Calculated properties

1. monoclinic Na2CaHfTe4 in P2/m: HISS+SOC V/N 30.7 Å3/atom
2. cubic Si4GeC3 in P-43m, +0.8% equibiaxial strain in (001): r2SCAN (remark: without LO-TO splitting) top zone-centre optical mode 659 cm⁻¹
3. rhombohedral Bi2As2STe5 in R3m, lattice fixed to that of Bi2Sb2STe5: r2SCAN+SOC (remark: doubtful: the gap is so narrow that the bands may be crossed or inverted) calculated Eg (direct) 0.128 eV
4. RuCu3Al4 in P4/mmm: HSE06 minimum optical phonon frequency ω_min at the Γ point (imaginary modes negative) 93.68 cm⁻¹
5. cubic TiCoCuIn in F-43m: LDA formation energy per atom -0.20 eV/atom
6. hexagonal Sc2N in P63mc: r2SCAN cell length a 3.225 Å, cell parameter along the c axis 10.70 Å, density 3.581 g/cc, average nearest-neighbor distance 2.218 Å
7. monoclinic C2H6Zn in P21/c, under 1.5 GPa pressure: PET-OMat-S+D3(BJ) (machine-learned potential) V/N 8.6 Å3/atom
8. tetragonal Hg3SeTe2 in P-4m2: PBEsol V/N 32.6 Å3/atom
9. scheelite-type ZrGeO4: DD-RSH-CAM calculated Eg (direct) 7.413 eV
10. tetragonal Cu2HgI4 in P-42m: LDA V/N 30.7 Å3/atom; vs experimental value: volume 32.40 Å³/atom (diffraction)
11. rhombohedral ScAlN2 in R-3m, +2% equibiaxial strain in (0001): HSE06 calculated energy gap 1.57 eV
12. Fe3Si in Fm-3m: r2SCAN minimum optical phonon frequency ω_min at the Γ point (imaginary modes negative) 238.3 cm⁻¹
13. tetragonal WNi6Zn in P4/mmm: PBEsol electronic density of states near the Fermi level (within about 0.2 eV) 0.268 states/eV per atom
14. tetragonal ZnTi2Mo in P4/mmm: r2SCAN electronic density of states near the Fermi level (within about 0.2 eV) 0.912 states/eV per atom, average Fermi velocity 3.310 10⁵ m/s, ħω_p (directional average) 4.519 eV, unscreened plasma energy in the basal plane 4.769 eV, (ρλ)_avg over directions 9.494 10⁻¹⁶ Ω m², product of resistivity and electron mean free path in the ab plane 8.514 10⁻¹⁶ Ω m²
15. rhombohedral Ca2Rh3Li in R-3m: PBEsol formation energy per atom -0.30 eV/atom
16. Ba2Te2SeS in P1, +2.4% biaxial strain in the (001) plane, other dimensions held: PBEsol (remark: without LO-TO splitting) top zone-centre optical mode 225 cm⁻¹